{"compound": "Ta2V2C3", "space_group": "R3m", "system": "on the lattice of Ta2Nb2C3", "method": "GGA-PBEsol", "calculated band gap [eV]": 0.00}
{"compound": "SnBe2SiAs4", "space_group": "No. 82", "system": "+1.6% biaxial strain in the (110) plane, other dimensions held", "method": "r²SCAN", "remark": "without LO-TO splitting", "highest optical phonon frequency at Γ [cm⁻¹]": 517}
{"compound": "Pd4Se3S5", "space_group": "No. 156", "method": "optB88-vdW", "near-Fermi-level density of states (DOS, window half-width ≈ 0.4 eV) [states/eV per atom]": 0.373}
{"compound": "Mo4Al3Pt", "space_group": "Fmm2", "method": "SevenNet-l3i5 (machine-learned potential)", "enthalpy of formation [eV atom⁻¹]": -0.23}
{"compound": "magnesite (magnesium carbonate)", "space_group": "No. 167", "system": "-3% uniaxial strain along [1-100]", "method": "r²SCAN", "average volume per atom [Å3/atom]": 9.1, "lab value": "unstrained MgCO3 (R-3c): volume = 9.31 Å³/atom (diffraction)"}
{"compound": "Li3AuSe2", "space_group": "R-3c", "method": "MACE-MPA-0 (machine-learned potential)", "remark": "without LO-TO splitting", "highest optical phonon frequency at Γ [cm⁻¹]": 283}
{"compound": "Au2Ru2MoTa", "space_group": "No. 38", "method": "N12", "average volume per atom [Å3/atom]": 15.9}
{"compound": "SrGeSO6", "space_group": "P312", "method": "rMGGAC", "electron effective mass m* [m_e]": 0.53}
{"compound": "Ga3InN4", "space_group": "No. 160", "system": "+2.25% shear strain between [1-100] and [11-20]", "method": "HSE", "calculated band gap [eV]": 1.69, "lab value": "Ga3InN4 (alloy, P63mc): band gap = 2.55 eV (film, 105 nm, 295 K, optical transmission)"}
{"compound": "AlGa2AgLa", "space_group": "No. 119", "method": "LDA", "near-Fermi-level density of states (DOS, window half-width ≈ 0.2 eV) [states/eV per atom]": 0.236}
{"compound": "SrPH", "space_group": "R3m", "method": "LDA", "calculated band gap [eV]": 0.69}
{"compound": "Sn2ZrS3Se3", "space_group": "No. 146", "method": "LDA", "remark": "doubtful: the gap is so narrow that the bands may be inverted", "hole conductivity effective mass (directional harmonic mean) [m_e]": 0.453}
{"compound": "Cu2TeCl6", "space_group": "No. 148", "method": "r²SCAN+D3(BJ)", "enthalpy of formation [eV atom⁻¹]": -0.67}
{"compound": "MgAg2SiTe4", "space_group": "I-42m", "system": "-1% biaxial strain in the (100) plane", "method": "GGA-PBEsol", "average volume per atom [Å3/atom]": 30.2}
{"compound": "lime (CaO)", "method": "HSE", "calculated band gap [eV]": 5.33, "lab value": "band gap = 6.9 eV (rocksalt)"}
{"compound": "L12 Pt3Ti", "space_group": "No. 221", "system": "+1% uniaxial strain along [111]", "method": "MGGAC", "near-Fermi-level density of states (DOS, window half-width ≈ 0.2 eV) [states/eV per atom]": 0.333, "average Fermi velocity [10⁵ m/s]": 2.844}